Q: What does r²SCAN give for tetragonal CrNbW in #115?
A: The volume is 15.6 Å³/atom.

Q: What does SevenNet-0 (machine-learned potential) give for NaCl-type NpS ((001) biaxial strain, ε = +1.6%)?
A: The volume is 21.6 Å³/atom.

Task: estimate the r²SCAN result for trigonal AuPdSb2 in #164 (at 1 GPa).
Answer: volume 22.0 Å³/atom

Task: estimate the PET-OMAD-S (machine-learned potential) result for trigonal MoN4Ta2W in #156 (at 2 GPa).
Answer: volume 10.2 Å³/atom

Task: estimate the r2SCAN+D3(BJ)-ATM+SOC result for orthorhombic CSe2 in #60 (at 2 GPa).
Answer: volume 25.0 Å³/atom

Task: estimate the PET-OMat-S (machine-learned potential) result for GeS2 in I-42d (+3% uniaxial strain along [001]).
Answer: volume 25.6 Å³/atom
In experiments on unstrained GeS2 (I-42d), the volume is 22.88 Å³/atom (diffraction).

Task: estimate the r²SCAN result for trigonal AuBi3CoCu in #164 ((11-20) biaxial strain, ε = -0.8%).
Answer: volume 21.7 Å³/atom

Q: What does r²SCAN give for orthorhombic Cl5CrTi in #71?
A: The volume is 24.9 Å³/atom.

Task: estimate the PET-OMat-S (machine-learned potential) result for hexagonal Co6Ge6Ti in #191 (-0.75% strain applied along the [0001] axis).
Answer: volume 12.9 Å³/atom

Task: estimate the PBEsol result for BaZrO3 in I4/mcm.
Answer: volume 14.6 Å³/atom
Experiment gives BaZrO3 (Pm-3m) a volume of 14.73 Å³/atom (diffraction).

Task: estimate the r²SCAN result for Pt7Ni5 in Pmm2 (-1% biaxial strain in the (010) plane) (remark: doubtful).
Answer: volume 13.5 Å³/atom

Q: What does MACE-MPA-0 (machine-learned potential) give for tetragonal AgCLa in #129?
A: The volume is 22.0 Å³/atom.

Task: estimate the HSE06+D3(BJ) result for monoclinic HfTaTe6Zr in #8.
Answer: volume 26.4 Å³/atom

Q: What does PBEsol give for rhombohedral Co2Fe5Ni in #160?
A: The volume is 11.0 Å³/atom.

Q: What does r²SCAN give for Ga2Al3AsSb4 in Cm (-2% uniaxial strain along [010])?
A: The volume is 27.6 Å³/atom.

Q: What does PBEsol give for tetragonal Ga2InSe4 in #111?
A: The volume is 26.9 Å³/atom.